First-principles data

When HfGeO4 (space group I41/a, tetragonal) is calculated with r²SCAN+rVV10, the rigidity modulus μ of the isotropic aggregate is 106 GPa, the polycrystalline elastic modulus E is 278 GPa, the ν (polycrystalline) is 0.310, the single-crystal elastic constant C11 is 450 GPa, the single-crystal elastic constant C12 is 186 GPa and the single-crystal elastic constant C13 is 148 GPa.
When GdRu2 (space group P63/mmc, hexagonal) is calculated with revPBE+D3, the total magnetic moment per atom is 2.27 μ_B/atom. As measured, it has a saturation moment per atom of 2.12 μB (C14).
We ran RPBE on BaIn2O4 (space group P21/c, monoclinic) and found that its unit cell dimension a is 10.677 Å, its cell parameter along the b axis is 5.975 Å, its c lattice constant is 14.848 Å and its crystallographic angle β is 110.42 deg.
We ran BLYP on Na2SrGeS4 (space group R3c, rhombohedral) and found that its atomic volume is 25.4 Å^3/atom. Experimentally, it has a volume of 23.15 Å³/atom (296 K, diffraction).
We ran LAK on kagome metal CsTi3Bi5 and found that its atomic volume is 33.4 Å^3/atom.
We ran vdW-DF2 on Na3VB6O13 (space group P212121, orthorhombic) and found that its formation enthalpy is -2.59 eV atom⁻¹.
We ran vdW-DF2 on EuCdGeS4 (space group Ama2, orthorhombic) (remark: in its own antiferromagnetic order) and found that its total magnetic moment per atom is 0.00 μ_B/atom.
When layered LiVO2 (space group R-3m, rhombohedral) is calculated with BEEF-vdW (remark: in its own antiferromagnetic order), the total magnetic moment per atom is 0.00 μ_B/atom.
When A15 Nb3Sn is calculated with optB86b-vdW, the rigidity modulus μ of the isotropic aggregate is 33.7 GPa, the polycrystalline elastic modulus E is 95.0 GPa, the ν (polycrystalline) is 0.408, the single-crystal elastic constant C11 is 230 GPa, the single-crystal elastic constant C12 is 144 GPa and the single-crystal elastic constant C13 is 144 GPa. Measurements on it find a Young's modulus of 130 GPa (A15, polycrystal, 300 K, reacted layer, about 1-2 at.% Cu, slightly Sn-poor, vibrating reed), a C11 of 253.8 GPa (single crystal, 300 K, 24.5 at.% Sn, ultrasonic) and a C12 of 112.4 GPa (single crystal, 300 K, 24.5 at.% Sn, ultrasonic).
When NiPS3 (space group C2/m, monoclinic) is calculated with HSE06+D3 (remark: D3 may have made this false), the theoretical E_gap is 2.94 eV. Experimentally, it has a band gap of 1.6 eV (monoclinic, approximate).
When Ba3ZnSb2O9 (space group P63/mmc) is calculated with DFT (LDA), the atomic volume is 13.7 Å^3/atom. As measured, it has a volume of 14.29 Å³/atom (diffraction).
We ran rev-vdW-DF2 on InPS4 (space group I-4, tetragonal) and found that its formation enthalpy is -0.39 eV atom⁻¹.
When alpha-KHF2 is calculated with rVV10, the unit cell dimension a is 5.629 Å and the c lattice constant is 6.716 Å. In experiments on it, a = 5.67, c = 6.81 Å (diffraction).
We ran DFT (LDA) on FeB-type MnB and found that its formation enthalpy is -0.47 eV atom⁻¹. Experimentally, MnB (Pnma) has a formation enthalpy of -75.3 kJ/mol (298 K).
We ran revPBE+D3 on rock-salt NaI and found that its sound velocity, longitudinal is 2.96 km/s, its v_T is 1.69 km/s and its Debye temperature is 173 K. As measured, NaI (Fm-3m) has a longitudinal speed of sound of 2.731 km/s (NaCl structure, polycrystal, derived from elastic constants and density, VRH average), a transverse speed of sound of 1.518 km/s (NaCl structure, polycrystal, derived from elastic constants and density, VRH average) and a Debye temperature of 164 K (cubic, single crystal).
We ran DFT-PBEsol on YPtSb (space group F-43m) and found that its atomic volume is 23.2 Å^3/atom. Experiment gives it a volume of 23.05 Å³/atom (diffraction).
We ran RPBE on columbite CoNb2O6 and found that its m_spin(Co) is 2.49 μB.
When PbF2 (space group Fm-3m) is calculated with DFT (LDA), the top Γ-point phonon frequency ν_max with the long-range dipole-dipole (LO-TO) correction is 333 1/cm and the longitudinal optical phonon frequency at the Γ point is 333 1/cm. As measured, it has a zone-centre LO phonon of 340 cm⁻¹ (fluorite, 100 K).
When Rb3Ti3O(PO4)3(P2O7) (space group Pca21, orthorhombic) is calculated with rev-vdW-DF2, the formation enthalpy is -2.65 eV atom⁻¹.
We ran DFT-PBEsol on CsCl-type CsBr (space group Pm-3m, cubic) and found that its single-crystal elastic constant C33 is 31.2 GPa, its single-crystal elastic constant C44 is 8.4 GPa and its single-crystal elastic constant C66 is 8.4 GPa. As measured, it has a C44 of 7.47 GPa (single crystal, 300 K, adiabatic, ultrasonic).
We ran r²SCAN+rVV10 on SiS2-type BeBr2 and found that its cohesive energy is 3.42 eV atom⁻¹. Experiment gives it a cohesive energy of 3.13 eV per atom (heats of formation).
When K2CuNbS4 (space group Fddd, orthorhombic) (r2SCAN+rVV10 optimized structure) is calculated with mTASK, the theoretical E_gap is 2.59 eV.
We ran vdW-DF3-opt2 on Eu3S4 (space group I-43d, cubic) and found that its atomic volume is 21.8 Å^3/atom. As measured, Eu3S4 (I-43d) has a volume of 22.14 Å³/atom (diffraction).
We ran r²SCAN+D4 on Sr-åkermanite (Sr2MgSi2O7) and found that its atomic volume is 13.7 Å^3/atom. Measurements on it find a volume of 13.81 Å³/atom (293 K, diffraction).
We ran AM05 on alpha-NbO2 (space group I41/a, tetragonal) and found that its atomic volume is 11.6 Å^3/atom. In the lab, NbO2 (I41/a) shows a volume of 11.69 Å³/atom (diffraction).
We ran OFR2 on Ti2GaN (space group P63/mmc, hexagonal) and found that its bulk modulus B is 175 GPa. Measurements on it find a bulk modulus of 189 GPa (hexagonal, fit to compression data up to about 50 GPa).
We ran DFT-PBEsol on CeVO4 (space group I41/amd, tetragonal) and found that its unit cell dimension a is 7.265 Å and its c lattice constant is 6.395 Å. In the lab, it shows a = 7.399, c = 6.482 Å (zircon, powder XRD).
When γ-Ge3N4 (space group Fd-3m, cubic) is calculated with rev-vdW-DF2, the theoretical E_gap is 2.02 eV.
When C15 ZrCr2 is calculated with BLYP, the m_spin(Cr) is 0.00 μB.
We ran PBE0 on Ce2O3 (space group P-3m1) and found that its theoretical E_g (direct) is 3.71 eV. Experimentally, it has a band gap of 2.4 eV (optical measurement).
When CdMoTeO6 (space group P-421m, tetragonal) is calculated with DFT-r2SCAN, the atomic volume is 14.2 Å^3/atom. Measurements on CdMoTeO6 (P-421m) find a volume of 14.05 Å³/atom (diffraction).
When ErVO4 (space group I41/amd) is calculated with vdW-DF-cx, the bulk modulus B is 145 GPa. When ErVO4 (I41/amd) is measured, the bulk modulus is 136 GPa (from Brillouin-scattering elastic constants).